Calculations on the Cu2GeSSe2(100) surface (No. 36) (t_film = 17.3 Å) with DFT (r2SCAN) yield an IP of 4.93 eV.
With DFT-PBEsol, we obtain for the MoInO4(001) surface (No. 14) (t_film = 7.3 Å) an IP of 6.26 eV.
With r2SCAN+SOC, we obtain for the In2HfCl2Br4(001) surface (No. 12) (t_film = 11.9 Å) an IP of 6.71 eV.
Calculations on the double perovskite Sr2ScNbO6(010) surface (No. 14) (t_film = 11.4 Å) with HSE03 yield an IP of 6.60 eV.
Calculations on the Ca2N2S(010) surface (No. 15) (t_film = 3.9 Å) with DFT-PBEsol yield an IP of 3.09 eV.
With DFT (LDA), we obtain for the ScAsSe(001) surface (No. 62) (t_film = 18.1 Å) an IP of 4.96 eV.
With hybrid DFT (HSE06), we obtain for the RbK4CuSb2(11-20) surface (No. 166) (t_film = 11.8 Å) an IP of 2.71 eV.
With DFT-PBEsol, we obtain for the Mg3Zn3S5Se(010) surface (No. 8) (t_film = 11.8 Å) an IP of 6.09 eV.
With DFT (r2SCAN), we obtain for the BeZnTe2(110) surface (No. 122) (t_film = 10.3 Å) an IP of 5.49 eV.
Calculations on the CaCu2GeS4(100) surface (No. 121) (t_film = 11.6 Å) with DFT-PBEsol yield an IP of 4.98 eV.
Calculations on the SrCO3(010) surface (No. 11) (t_film = 5.1 Å) with DFT (LDA) yield an IP of 6.41 eV.
Calculations on the SrHOBr(11-20) surface (No. 186) (t_film = 4.1 Å) with r2SCAN+D3(BJ) yield an IP of 6.44 eV.
With DFT-PBEsol, we obtain for a (110) film of BeGeN2 (about 7 Å thick (on the ordered crystal's own axes)) an IP of 5.92 eV.
With SG4, we obtain for the Pb4SnSe4Te(010) surface (No. 8) (t_film = 8.7 Å) an IP of 4.38 eV.
With HSE03, we obtain for an ultrathin sheet of ZrSe2 (No. 187) (5 monolayers) an IP of 5.89 eV. In experiments on ZrSe2 (P-3m1), the ionisation energy is 6.12 eV (single crystal, (001) face, photoemission).
Calculations on the (11-20) surface of SrAuAs (P-6m2) (4.4 Å film) with optPBE-vdW yield an IP of 3.68 eV.
With vdW-DF2, we obtain for the K5H3F2(110) surface (No. 12) (t_film = 14.6 Å) an IP of 3.96 eV.
Calculations on the NaCuBrI(11-20) surface (No. 156) (t_film = 10.8 Å) with DFT (r2SCAN) yield an IP of 4.56 eV.
Calculations on an ultrathin sheet of Ag2HfCl6 (No. 162) (2 monolayers) with mTASK yield an IP of 7.01 eV.
Calculations on the Al2SiS(110) surface (No. 122) (t_film = 7.8 Å) with DFT-PBEsol yield an IP of 5.13 eV.
With hybrid DFT (HSE06), we obtain for the Mg2CdSe3(010) surface (No. 9) (t_film = 6.3 Å) an IP of 6.52 eV.
With DFT-PBEsol, we obtain for the ZnSi2O5(001) surface (No. 63) (t_film = 9.7 Å) an IP of 7.40 eV.
With vdW-DF3-opt2, we obtain for a (100)-oriented film of Ba2MgAsSb (film thickness ~10 Å, plane indexed on the ordered lattice) an IP of 3.74 eV.
With HSE06+D3(BJ), we obtain for a sheet of NbOBr2 (P-1) (2 layers) an IP of 6.41 eV.
With HLE16, we obtain for the NaPdO6I(11-20) surface (No. 149) (t_film = 10.3 Å) an IP of 8.36 eV.
Calculations on the Tl3Cd2I7(010) surface (No. 55) (t_film = 22.1 Å) with TASK yield an IP of 6.02 eV.
Calculations on an ultrathin sheet of ordered InSe0.5S0.5 (No. 186) (2 monolayers) with HISS yield an IP of 6.61 eV.
With hybrid DFT (HSE06), we obtain for a (100)-oriented film of BeTl2SiTe4 (film thickness ~8 Å, plane indexed on the ordered lattice) an IP of 5.71 eV.
Calculations on the Al3As2Sb(10-10) surface (No. 186) (t_film = 7.1 Å) with WC yield an IP of 4.86 eV.
Calculations on the Ga6P5Sb(010) surface (No. 8) (t_film = 11.7 Å) with DFT (r2SCAN) yield an IP of 5.00 eV.
Calculations on the (11-20) surface of wurtzite MgS (P63mc) (14.1 Å film) with r2SCAN+D4 yield an IP of 6.77 eV.
Calculations on the BeZnS2(110) surface (No. 122) (t_film = 5.4 Å) with DFT (LDA) yield an IP of 6.53 eV.